GW (G0W0 from r²SCAN) predicts that monoclinic MgNiFe₄O₈ (No. 12) has a computed least direct gap of 2.23 eV, a computed band gap with spin-orbit coupling of 1.97 eV, a distance between the two spins' valence tops of 0.24 eV, a distance between the two spins' conduction bottoms of 0.66 eV, a quasiparticle weight at valence top of 0.70 and a quasiparticle weight at conduction bottom of 0.64. As measured, MgNiFe4O8 (alloy, Fd-3m) has a band gap of 1.92 eV (nanostructure, UV-visible spectroscopy).
HSE06 hybrid DFT predicts that tetragonal BaPb₂BrF₅ (No. 129) has a computed least direct gap of 4.49 eV, a computed band gap with spin-orbit coupling of 4.00 eV and a computed least direct gap with spin-orbit coupling of 4.15 eV.